Simulation summary

1. CaFe2P2 (space group I4/mmm): r²SCAN bulk modulus B_0 61 GPa
2. CuVO4 (space group Imma): r2SCAN+U net spin moment 0.0 μB per atom
3. Zn2MnO3 (space group Cmc2_1, #36): r²SCAN maximum magnetic moment on an individual atom 3.96 μ_B, saturation magnetisation μ_0M_s 0.00 T, energy by which FM order is favored over the best competing order -51 meV per magnetic atom
4. LaGdCuO4 (space group I4mm, #107): r²SCAN calculated band-gap energy 0.3 eV [observed: LaGdCuO4 (I4/mmm): optical gap = 1.8 eV (single crystal, in the basal plane, 290 K, charge-transfer exciton absorption peak energy, reflectivity)]
5. SrPaTaO6 (space group P-6c2, #188): HSE calculated band-gap energy 5.2 eV
6. silver gallium telluride (space group I-42d, #122): HSE calculated band-gap energy 1.2 eV [observed: band gap = 1.32 eV (chalcopyrite, direct)]
7. SrCaNCl (space group Imma): r2SCAN+rVV10 net spin moment 0.0 μB per atom
8. Ca5LaAu2 (space group Pmc21): r²SCAN net spin moment 0.1 μB per atom
9. CoV2O5F2 (space group C2/m, #12): r2SCAN+U volume 11 A^3/atom
10. cesium hexachlorotantalate (space group C2/c, #15), gap: HSE06, wavelength: 589, thickness: 500: r2SCAN with independent particles and HSE06's gap, at long wavelengths n(0) (IPA) 1.92, Δn(ω→0) in the IPA 0.011
11. BePO3F (space group P2_1, #4): HSE calculated band-gap energy 8.5 eV
12. TmAgTe2 (space group R-3m, #166): HSEsol (remark: 4f levels left out) calculated minimum vertical gap between the valence and conduction bands 2.40 eV
13. diarsenic tetraiodide (space group P-1, #2): r²SCAN net spin moment 0.0 μB per atom
14. CsCuCd3Te4 (space group C222): r2SCAN+rVV10 volume 34 A^3/atom
15. In2Te3 (space group P21): HSE calculated minimum vertical gap between the valence and conduction bands 1.89 eV [observed: In2Te3 (F-43m): smallest direct gap = 1.14 eV (298 K)]
16. BaSmMn2O5 (space group P4/nmm, #129): HSE (remark: 4f levels left out) calculated minimum vertical gap between the valence and conduction bands 2.45 eV
17. Ca3Cu2O4F2 (space group I4/mmm, #139): r²SCAN crystal density 4.35 g/cm^3, formation energy with respect to competing phases 9 meV/atom, cohesive energy per atom 5.08 eV/atom
18. LiFe2NbO6 (space group Fdd2, #43): r2SCAN+U volume 11 A^3/atom
19. CaAu2Al2 (space group P4/nmm, #129): r²SCAN bulk modulus B_0 90 GPa
20. praseodymium(III) oxide (space group Ia-3, #206): r²SCAN formation energy -3.6 eV/atom [observed: formation enthalpy = -1827 kJ/mol (C-type (bcc), 298.15 K)]
21. OsReO6 (space group Fm-3m, #225): r²SCAN calculated band-gap energy 0.0 eV
22. Mn4Ni3Cu3Si2 (space group C2/m): r²SCAN crystal density 7.21 g/cm^3, formation energy with respect to competing phases 6 meV/atom, cohesive energy per atom 4.32 eV/atom, density of states at the Fermi level 0.37 per eV per atom
23. Y2Mn3Fe (space group C2/m, #12): GGA-PBE crystal density 6.64 g/cm^3, formation energy with respect to competing phases 80 meV/atom, cohesive energy per atom 4.11 eV/atom, density of states at the Fermi level 1.04 per eV per atom
24. LiGaSi2N4 (space group Pmn21): the Bethe-Salpeter equation (on r2SCAN's bands) BSE binding energy of the lowest singlet exciton 0.280 eV, splitting between the lowest singlet and the lowest bright exciton 196 meV
25. lithium iodate (space group R-3, #148): r2SCAN+rVV10 crystal density 4.42 g/cm^3, cohesive energy per atom 3.29 eV/atom [observed: LiIO3 (point group 6, P63): density = 4.5 g/cm³]
26. Ba2BiRuO6 (space group R-3, #148): r²SCAN maximum magnetic moment on an individual atom 1.63 μ_B, saturation magnetisation μ_0M_s 0.00 T, energy by which FM order is favored over the best competing order -22 meV per magnetic atom
27. CsVMoCl6 (space group P3m1, #156): GGA-PBE crystal density 2.81 g/cm^3, formation energy with respect to competing phases 58 meV/atom, cohesive energy per atom 3.67 eV/atom
28. Ni9Al2O12 (space group C2/m, #12), double counting: following, kelvin: 600: PBEsol+DMFT at 600 K smaller of the magnetic-ion shares of the valence and conduction band edge states in DMFT, taken as 0 when no gap exists or a wide band sets it 0.0 %
29. (Br2O)(Cl2O) (space group Imma): rev-vdW-DF2 formation energy 0.1 eV/atom
30. KSbSe2 (space group C2/c, #15): HSE calculated minimum vertical gap between the valence and conduction bands 1.87 eV
31. ThNCl (space group P4/nmm): HSE calculated band-gap energy 3.6 eV [observed: band gap = 3.79 eV (UV-vis diffuse reflectance)]
32. MgTiMo2O6 (space group Imm2): r²SCAN volume 11 A^3/atom